{"compound": "As4 Cd2 In1 V1", "space_group": "I-4", "method": "DFT (PBEsol)", "remark": "without LO-TO splitting", "highest optical phonon frequency at Γ [cm⁻¹]": 320}
{"compound": "Cr1 Zr8", "space_group": "I4/mmm", "method": "PET-OMat-S (machine-learned potential)", "remark": "without LO-TO splitting", "highest optical phonon frequency at Γ [cm⁻¹]": 180}
{"compound": "Al1 Ca1 Cu2", "space_group": "R-3m", "method": "r2SCAN meta-GGA", "remark": "without LO-TO splitting", "highest optical phonon frequency at Γ [cm⁻¹]": 341}
{"compound": "Ag1 Al1 Co1 Cu1", "space_group": "Pmmm", "method": "DFT (PBEsol)", "remark": "without LO-TO splitting", "highest optical phonon frequency at Γ [cm⁻¹]": 312}
{"compound": "Ag1 Au1 Nb16", "space_group": "C2/m", "method": "DFT (PBEsol)", "remark": "without LO-TO splitting", "highest optical phonon frequency at Γ [cm⁻¹]": 230}
{"compound": "CO2", "space_group": "P42/mnm", "system": "at 6 GPa", "experimental value": "CO2 (alpha-CO2 (cubic), Pa-3): highest zone-centre phonon 2344 cm⁻¹ (film, 65 K, infrared transmission spectroscopy)", "method": "DFT-LDA", "remark": "without LO-TO splitting", "highest optical phonon frequency at Γ [cm⁻¹]": 2451}
{"compound": "Ag3 Cu1", "space_group": "Pmmn", "method": "EAM (force field)", "remark": "without LO-TO splitting", "highest optical phonon frequency at Γ [cm⁻¹]": 181}
{"compound": "C5H10N10S2", "space_group": "P-1", "method": "rVV10", "remark": "without LO-TO splitting", "highest optical phonon frequency at Γ [cm⁻¹]": 3063}
{"compound": "ZnSnO3", "space_group": "R32", "method": "DFT-LDA", "remark": "without LO-TO splitting", "highest optical phonon frequency at Γ [cm⁻¹]": 647}
{"compound": "Cd1 Hg4 S2 Se3", "space_group": "Imm2", "method": "PET-MAD-S 1.6 (machine-learned potential)", "remark": "without LO-TO splitting", "highest optical phonon frequency at Γ [cm⁻¹]": 237}
{"compound": "Ni6 Ti7", "space_group": "R-3m", "method": "PET-OMat-S (machine-learned potential)", "remark": "without LO-TO splitting", "highest optical phonon frequency at Γ [cm⁻¹]": 344}
{"compound": "Ir5 Rh3", "space_group": "I-4m2", "method": "PET-OMAD-S (machine-learned potential)", "remark": "without LO-TO splitting", "highest optical phonon frequency at Γ [cm⁻¹]": 217}
{"compound": "Cd1 Pb4 Te5", "space_group": "I4/mmm", "method": "DFT (PBEsol)", "remark": "without LO-TO splitting", "highest optical phonon frequency at Γ [cm⁻¹]": 125}
{"compound": "B1 Ga3 P4", "space_group": "Amm2", "method": "GFN1-xTB (tight binding)", "remark": "without LO-TO splitting", "highest optical phonon frequency at Γ [cm⁻¹]": 493}
{"compound": "HfZr", "space_group": "P-6m2", "system": "+3% biaxial strain in the (0001) plane", "method": "DFT (PBEsol)", "remark": "without LO-TO splitting", "highest optical phonon frequency at Γ [cm⁻¹]": 145}
{"compound": "Ag2 Al9 Cu4", "space_group": "P-1", "method": "EAM (force field)", "remark": "without LO-TO splitting", "highest optical phonon frequency at Γ [cm⁻¹]": 289}
{"compound": "Cu3 Ir1 Sc4", "space_group": "P4/mmm", "method": "HSE06 hybrid DFT", "remark": "without LO-TO splitting", "highest optical phonon frequency at Γ [cm⁻¹]": 299}
{"compound": "Hg2 Mg3 Se4 Te1", "space_group": "Imm2", "method": "MACE-MPA-0 (machine-learned potential)", "remark": "without LO-TO splitting", "highest optical phonon frequency at Γ [cm⁻¹]": 285}
{"compound": "UBi2O6", "space_group": "P-3m1", "method": "DFT (PBEsol)", "remark": "without LO-TO splitting", "highest optical phonon frequency at Γ [cm⁻¹]": 632}
{"compound": "Ba1 Ge2 Ni1", "space_group": "R-3m", "method": "MACE-MPA-0 (machine-learned potential)", "remark": "without LO-TO splitting", "highest optical phonon frequency at Γ [cm⁻¹]": 177}
{"compound": "Hf5 Ta4", "space_group": "P-3m1", "method": "DFT (PBEsol)", "remark": "without LO-TO splitting", "highest optical phonon frequency at Γ [cm⁻¹]": 159}
{"compound": "4H-Ge", "space_group": "P63/mmc", "system": "+4.5% shear strain between [0001] and [11-20]", "experimental value": "unstrained Ge (diamond, Fd-3m): highest zone-centre phonon 300.7 cm⁻¹ (single crystal, 298 K, Raman scattering)", "method": "Tersoff (force field)", "remark": "without LO-TO splitting", "highest optical phonon frequency at Γ [cm⁻¹]": 339}
{"compound": "Pd2 Sc3 Zr1", "space_group": "P4/mmm", "method": "MACE-MPA-0 (machine-learned potential)", "remark": "without LO-TO splitting", "highest optical phonon frequency at Γ [cm⁻¹]": 203}
{"compound": "Au2 Mn1 Rh5", "space_group": "I4/mmm", "method": "DFT (PBEsol)", "remark": "not the ground state; without LO-TO splitting", "highest optical phonon frequency at Γ [cm⁻¹]": 257}
{"compound": "Co1 Pd1 Pt4", "space_group": "Pmmm", "method": "EAM (force field)", "remark": "without LO-TO splitting", "highest optical phonon frequency at Γ [cm⁻¹]": 213}
{"compound": "Hf3 O18 Y4 Zr3", "space_group": "Cm", "method": "MACE-MPA-0 (machine-learned potential)", "remark": "without LO-TO splitting", "highest optical phonon frequency at Γ [cm⁻¹]": 833}
{"compound": "carbon disulfide (CS2)", "space_group": "Cmce", "system": "at p = 1 GPa", "experimental value": "CS2 (Cmce) at ambient pressure: highest zone-centre phonon 1530 cm⁻¹ (ATR infrared)", "method": "PET-OMAD-S+D3(BJ) (machine-learned potential)", "remark": "doubtful: it relaxed to a cell whose proportions differ from the given one's by over 8%; without LO-TO splitting", "highest optical phonon frequency at Γ [cm⁻¹]": 1552}
{"compound": "RuMoS4Cl", "space_group": "P4/nmm", "method": "r²SCAN+rVV10", "remark": "without LO-TO splitting", "highest optical phonon frequency at Γ [cm⁻¹]": 518}
{"compound": "Hg3 Ta1", "space_group": "P-6m2", "method": "PET-OMat-S (machine-learned potential)", "remark": "without LO-TO splitting", "highest optical phonon frequency at Γ [cm⁻¹]": 140}
{"compound": "C15H7Cl2N4O2", "space_group": "P21/c", "method": "PET-MAD-S 1.6+D3(BJ) (machine-learned potential)", "remark": "without LO-TO splitting", "highest optical phonon frequency at Γ [cm⁻¹]": 3224}
{"compound": "Au2 Mn1 Pt1", "space_group": "P4/mmm", "method": "PET-OMat-S (machine-learned potential)", "remark": "not the ground state; without LO-TO splitting", "highest optical phonon frequency at Γ [cm⁻¹]": 180}
{"compound": "Hf5IrGa2", "space_group": "I4/mmm", "method": "MACE-MPA-0 (machine-learned potential)", "remark": "without LO-TO splitting", "highest optical phonon frequency at Γ [cm⁻¹]": 164}